Calculated properties

Task: estimate the PBE+D3 result for trigonal CaZn$_2$P$_2$ [P$\bar{3}$m1] (-0.75% biaxial strain parallel to (11$\bar{2}$0)).
Answer: directionally averaged hole effective mass (harmonic mean) 0.228 m_0, elastic strain energy 0.962 meV per atom and average in-plane normal stress (+ tensile, − compressive) -1.159 GPa

When Ga0.75Al0.25As (alloy, F-43m) is measured, the band gap is 1.81 eV (film, 300 K, direct, reflectivity).
Q: What does HSE03 give for orthorhombic Ga$_3$AlAs$_4$ [Amm2] (P = 4 GPa)?
A: The computed bandgap is 1.49 eV.

Task: estimate the PBEsol result for orthorhombic Pb$_2$GaNbO$_6$ [Amm2].
Answer: directionally averaged hole effective mass (harmonic mean) 0.533 m_0

In experiments on LaRh3 (R-3m) at ambient pressure, the volume is 18.06 Å³/atom (diffraction).
Q: What does PBEsol give for LaRh3 [R-3m] (at 3 GPa)?
A: The cell volume per atom is 17.3 Å3/atom.

Q: What does PBEsol give for orthorhombic PdHg$_2$Zn [Pmm2] (+1.5% biaxial strain parallel to (001))?
A: The distance from mercury to the furthest atom in its first coordination sphere is 3.132 Å and the strain perpendicular to the (001) plane is -2.697 %.

Task: estimate the PBE result for orthorhombic Pt$_3$Zn$_3$AlSi [Amm2].
Answer: formation energy -0.47 eV per atom

As measured, Mo6PbS8 (R-3) has a = 9.2, c = 11.43 Å (rhombohedral, hexagonal axes) and a density of 6.18 g/cm³ (Chevrel).
Task: estimate the PBEsol result for rhombohedral Mo$_6$PbS$_8$ [R$\bar{3}$].
Answer: a-axis lattice constant 9.081 Å, cell parameter along the c axis 11.44 Å, mass density 6.338 g/cm^3, average nearest-neighbor distance ⟨d$_{NN}$⟩ 2.420 Å, minimum distance from Mo to its nearest neighbors 2.372 Å and distance from molybdenum to the furthest atom in its first coordination sphere 2.752 Å

Q: What does PBE give for monoclinic Zn$_3$S$_2$Se [Cm]?
A: The computed E$_g$ (direct) is 1.622 eV.